Simulation summary

According to HSE06 + SOC, AgScSe2 (P-3m1) has a undoped Seebeck coefficient (900 K) of 196 μV/K.

At the r2SCAN+rVV10 level, Ba3SeS2 (Immm) (at 600 K) shows a frequency below which heat is carried in 100 nm grains (50%) of 53 cm-1 and a frequency below which heat is carried in 100 nm grains (90%) of 98 cm-1.

At the r2SCAN+rVV10 level, PdRb2Se2 (No. 71) shows a vibrational free energy (50 K) of 20 meV/atom, a vibrational free energy (100 K) of 13 meV/atom, a vibrational free energy (200 K) of -15 meV/atom, a vibrational free energy (298 K) of -55 meV/atom, a vibrational free energy (600 K) of -220 meV/atom and a vibrational free energy (1000 K) of -500 meV/atom.

At the r2SCAN + SOC level, n-type carriers in B12H12Rb2 (No. 202) shows a highest power factor over relaxation time (300 K) of 3.1 ×10¹⁰ W/(m K² s), a highest power factor over relaxation time (600 K) of 8.4 ×10¹⁰ W/(m K² s) and a highest power factor over relaxation time (900 K) of 15 ×10¹⁰ W/(m K² s).

At the HSE06 level, thiospinel Cr4CuFeS8 shows an electronic permittivity of 10.4, a refractive index of 3.23, a birefringence of 0.000, a reflectance below the gap of 0.278 and an electronic polarisability of 44.0 Å³ per formula unit. Measurements on Fe0.5Cu0.5Cr2S4 (alloy, Fd-3m) find an electronic permittivity of 15.5 (infrared reflectivity fit with Drude).

At the r2SCAN level, Al2Se6Zn3 (No. 146) shows a rms displacement at 298 K (Zn, c) of 0.119 Å, a rms displacement at 298 K (Zn, perpendicular to c) of 0.116 Å, a rms displacement at 298 K (Al, c) of 0.100 Å, a rms displacement at 298 K (Al, perpendicular to c) of 0.104 Å, a rms displacement at 298 K (Se, c) of 0.101 Å and a rms displacement at 298 K (Se, perpendicular to c) of 0.103 Å.

According to r2SCAN, B6BaNi12 (No. 166) has a rms displacement along one axis at 298 K (Ba) of 0.072 Å, a rms displacement along one axis at 298 K (Ni) of 0.065 Å and a rms displacement along one axis at 298 K (B) of 0.077 Å.

At the r2SCAN level, CuO4Se (No. 15) (600 K) shows a lattice thermal conductivity (a) of 3.9 W/(m K), a lattice thermal conductivity (b) of 1.3 W/(m K) and a lattice thermal conductivity (c) of 2.9 W/(m K).

According to r2SCAN+rVV10 and r2SCAN, Te5Zr (No. 8) has an elastic constant (C46) of 0.3 GPa.

According to r2SCAN + SOC, n-type carriers in Se2Sr3Te (No. 164) has a Seebeck coefficient at 600 K (doping 1e+18 per cm³) of -578 μV/K, a Seebeck coefficient at 600 K (doping 1e+19 per cm³) of -381 μV/K, a Seebeck coefficient at 600 K (doping 1e+20 per cm³) of -193 μV/K and a Seebeck coefficient at 600 K (doping 1e+21 per cm³) of -58 μV/K.

According to r2SCAN+rVV10, Se3SnSr (No. 62) has a mean on site force constant (Sr) of 57 N/m, a mean on site force constant (Sn) of 135 N/m and a mean on site force constant (Se) of 90 N/m.

At the r2SCAN+U and HSE06 level, inverse spinel CuFe2O4 (Imma) shows a static dielectric constant of 14.6. Experimentally, CuFe2O4 (phase not stated) has a static permittivity of 11.1 (at 172.5 MHz, tan delta 0.212).

According to r2SCAN, monoclinic Li2SnO3 (C2/c) has a highest phonon frequency of 682 cm-1, a highest longitudinal phonon frequency at gamma of 682 cm-1, a mean phonon frequency of 349 cm-1, a Debye temperature of the mean phonon frequency of 669 K, a widest phonon gap of 0 cm-1 and a zero point energy of 64.9 meV/atom.

At the HSE06 + SOC level, n-type carriers in B3Ba3InO9 (No. 148) shows a Seebeck coefficient at 900 K (doping 1e+18 per cm³) of -575 μV/K, a Seebeck coefficient at 900 K (doping 1e+19 per cm³) of -378 μV/K, a Seebeck coefficient at 900 K (doping 1e+20 per cm³) of -189 μV/K and a Seebeck coefficient at 900 K (doping 1e+21 per cm³) of -31 μV/K.

At the r2SCAN level, CoPd2Te2 (Ibam) shows a mean on site force constant (Co) of 173 N/m, a mean on site force constant (Pd) of 74 N/m and a mean on site force constant (Te) of 150 N/m.

According to r2SCAN+rVV10, CsS4Sb2 (No. 2) (remark: without LO-TO splitting) has a highest zone-center phonon frequency of 477 cm-1.